r2SCAN meta-GGA gives CsK4CuO2Se (P4/mmm) a volume of 29 Å³/atom.
HSE06 hybrid DFT gives Rh₄As₄Te₃S (Cm, #8) a volume of 19 Å³/atom.
PET-OMat-S (machine-learned potential) gives GaAlB₂N₄ (Amm2, #38) a volume of 8 Å³/atom.
rev-vdW-DF2 gives GeP (P3̄m1, #164) a volume of 20 Å³/atom. In experiments on GeP (C2/m), the volume is 20.75 Å³/atom (90 K, diffraction).
HSE06 hybrid DFT predicts that Ti₄VC₄ (I4/m, #87) has a volume of 11 Å³/atom.
r2SCAN meta-GGA gives WAu₅ (R32, #155) a volume of 17 Å³/atom.
DFT (PBEsol) predicts that sodalite-type MgO has a volume of 15 Å³/atom. When MgO (Fm-3m) is measured, the volume is 9.34 Å³/atom (300 K, diffraction).
r²SCAN+SOC gives TaW₂Mo (Pm, #6) a volume of 16 Å³/atom.
PET-MAD-S 1.6+D3(BJ) (machine-learned potential) gives SrBiF5 (C2/c) a volume of 14 Å³/atom.
BEEF-vdW predicts that Au₂SnSb (R3̄m, #166) has a volume of 25 Å³/atom.
rVV10 predicts that ZrSn₂S₂Se₄ (C2/m, #12) has a volume of 26 Å³/atom.
SCAN+rVV10 predicts that In4N2PAs (I-4) has a volume of 20 Å³/atom.